With DFT (PBEsol), we obtain for a (101) film of Th2Cu (about 9 Å thick, with Zn for the outermost Cu) a theoretical band gap of 0.00 eV.
With GW (G₀W₀@PBE), we obtain for cubic double perovskite strontium aluminum tantalate a theoretical band gap of 5.35 eV.
Calculations on a sheet of W2Se3Te (space group P21/m) (2 layers) with optB86b-vdW yield a theoretical band gap of 1.00 eV.
In experiments on bulk MgCl2 (R-3m), the band gap is 7.5 eV (estimated from Cl K X-ray emission and absorption spectra). Calculations on a 2D sheet of CdCl2-type magnesium chloride (2L) with GLLB-SC yield a theoretical band gap of 10.13 eV.
With r2SCAN meta-GGA, we obtain for PtPd₂Cs₂S₄ (space group Fmmm) a theoretical band gap of 1.56 eV.
Calculations on GeSnO4 (space group C2) with LAK yield a theoretical band gap of 3.04 eV.
When InN (P63mc) is measured, the band gap is 0.7 eV (photoluminescence). Calculations on wurtzite indium nitride (space group P6₃mc) with HSE06+D3(BJ) yield a theoretical band gap of 0.58 eV.
Calculations on a 2D sheet of BiSbSe₃ (space group R3m) (number of layers: 1) with DFT-LDA yield a theoretical band gap of 0.67 eV.
Calculations on PbSi₅ (space group C2/m) with DFT (PBEsol) yield a theoretical band gap of 0.00 eV.
Experimentally, V3B2 (P4/mbm) has a band gap of 0 eV (metallic, no gap). Calculations on V₃B₂ (space group P4/mbm) with DFT-LDA yield a theoretical band gap of 0.00 eV.
Calculations on ReSTe (space group F4̄3m) with HSE06 hybrid DFT yield a theoretical band gap of 0.60 eV.
With HSEsol, we obtain for a (0001)-oriented slab of Cd₃Sc (~10 Å thick, outermost Cd replaced by Zn) a theoretical band gap of 0.00 eV.
With r2SCAN+rVV10, we obtain for a 2D sheet of Mn₂SbPSe₆ (space group R3) (number of layers: 1) a theoretical band gap of 0.00 eV.
With DFT (PBEsol), we obtain for Al₃Co₃Ti₂ (space group R3m) a theoretical band gap of 0.00 eV.
With GW (G₀W₀@PBEsol), we obtain for Ga₂Tl₂Se₂TeS (space group Fmm2) a theoretical band gap of 0.80 eV.
With HSE06@PBE, we obtain for the (112̄0) NbLiS₃ surface (space group R3̄) (12.3 Å slab) a theoretical band gap of 2.03 eV.
Calculations on Ge₂SnN₄ (space group R3m) with HSE06 hybrid DFT yield a theoretical band gap of 1.88 eV.
With DFT (PBEsol), we obtain for the (010) HgCaF₄ surface (space group Cmmm) (11.1 Å slab) a theoretical band gap of 1.96 eV.
With HSEsol, we obtain for a 2D sheet of GeSb₂Se₄ (space group R3m) (number of layers: 1) a theoretical band gap of 0.26 eV.
Calculations on CdZn₂S₃ (space group Cmc2₁) with HSEsol yield a theoretical band gap of 2.68 eV.
With PBE0@PBE, we obtain for Ga₃TeSe₂ (space group Cm) a theoretical band gap of 1.81 eV.
In experiments on bulk OsSb2 (Pnnm), the band gap is 0.21 eV (powder, 298 K, diffuse reflectance). With r2SCAN meta-GGA, we obtain for the (100) surface of OsSb2 (space group Pnnm) (8.9 Å film) a theoretical band gap of 0.00 eV.
Experimentally, NbN (δ, cubic, Fm-3m) has a band gap of 0 eV (a metal, no gap). Calculations on niobium nitride (space group I4₁md) with HSE06@PBE yield a theoretical band gap of 0.86 eV.
Calculations on a 2D sheet of Sn₂TiS₃Se₃ (space group R3) (number of layers: 1) with r2SCAN+D3(BJ) yield a theoretical band gap of 0.34 eV.